orthorhombic Sc₄SbTe₃ [Cmmm, orthorhombic] | r²SCAN | DOS near E_F (about ±0.4 eV) 0.657 states/eV per atom
La2FeZnC [P4/mmm], In substituting for Zn, 1 in 6 | HSE06 (remark: doubtful: the cells may be in different spin or electronic states, so their differences needn't come from the stated change) | DOS near E_F (about ±0.4 eV) 0.533 states/eV per atom | spin polarisation in the vicinity of the Fermi level 11.50 % | net spin magnetic moment per cell 11.04 Bohr magnetons | highest spin moment of any atom 2.528 Bohr magnetons
tetragonal Au₄In₅Sn₃ intermetallic [I4̄2m, tetragonal] | HSE06 | DOS near E_F (about ±0.4 eV) 0.292 states/eV per atom
cubic ordered Ba₀.₈₇₅Ca₀.₁₂₅ [Fm3̄m, cubic], neutral V(Ba) (next to 10 Ba and 2 Ca), 32-atom cell | r²SCAN | DOS near E_F (about ±0.4 eV) 1.700 states/eV per atom
tetragonal Mn₂IrPtSn₂ intermetallic [P4̄m2, tetragonal] | HSE06 | DOS near E_F (about ±0.4 eV) 0.479 states/eV per atom | spin polarisation in the vicinity of the Fermi level -17.61 % | shear modulus (VRH average) 29.44 GPa | VRH Young's modulus 81.39 GPa | highest spin moment of any atom 4.408 Bohr magnetons | Poisson's ratio (Voigt–Reuss–Hill average) 0.382 [experimental value: MnPt0.5Ir0.5Sn (alloy, cubic half-Heusler, F-43m): ordered moment 3.17 μB (for Mn, 2 K, powder neutron diffraction)]
hexagonal Ca₃CoIn₃Sn₂ intermetallic [P6̄2m, hexagonal] | PBEsol | DOS near E_F (about ±0.4 eV) 0.460 states/eV per atom
triclinic IrBiO₄ (iridium bismuth oxide) [P1̄, triclinic] | PBEsol | DOS near E_F (about ±0.4 eV) 0.561 states/eV per atom
hexagonal HfCoGe (hafnium cobalt germanide) [P6̄2c, hexagonal], Ni(Co) (next to 6 Ge and 3 Hf), 1 in 12 | HSE06 | DOS near E_F (about ±0.4 eV) 0.271 states/eV per atom